First-principles data

1. NbWS₂Se₂, nanosheet, under an in-plane biaxial strain of -0.75%: CHGNet 0.3.0 (machine-learned potential) strain energy E_s 0.823 meV/atom, average in-plane stress σ_2D (+ tensile, − compressive) -0.444 N/m
2. ordered GeS₀.₅Se₀.₂₅Te₀.₂₅ (I-4m2), at a pressure of 8 GPa: PBE cell length a 5.467 Å, lattice parameter c 10.85 Å, ρ_calc 5.747 g/cm^3, average nearest-neighbour interatomic distance 2.631 Å, min. Se–1NN distance 2.738 Å, d_max from Se to its first coordination shell 2.795 Å
3. Ag₆InSn (Pmm2), biaxial ε_∥ = +1%, (100) plane: r2SCAN mean atomic volume 19.4 Å³ per atom
4. Mg₂PdZn (P4/mmm): PBE (remark: doubtful) average band velocity magnitude at E_F 10.13 10⁵ m/s
5. ordered Cd₀.₅Mg₀.₅BrI (Pmm2), shear strain of +1.2% between the [010] and [001] directions: PBE+D3(BJ) average nearest-neighbour interatomic distance 2.646 Å, min. Cd–1NN distance 2.638 Å, d_max from Cd to its first coordination shell 2.790 Å
6. InOCl, nanosheet, under an in-plane biaxial strain of +2.4%: SevenNet-l3i5 (machine-learned potential) (remark: without LO-TO splitting) highest Γ-point phonon frequency 517 cm-1
7. NaPSSe (R3m): PET-OMAD-S+D3(BJ) (machine-learned potential) lowest Γ-point phonon frequency excluding acoustic modes (imaginary reported as negative) 80.46 cm-1
8. α-CdSO₄: PBE ΔH_f -1.36 eV atom⁻¹ [experiment: formation enthalpy = -933.2 kJ/mol, or -1.612 eV/atom (powder, standard thermochemical table)]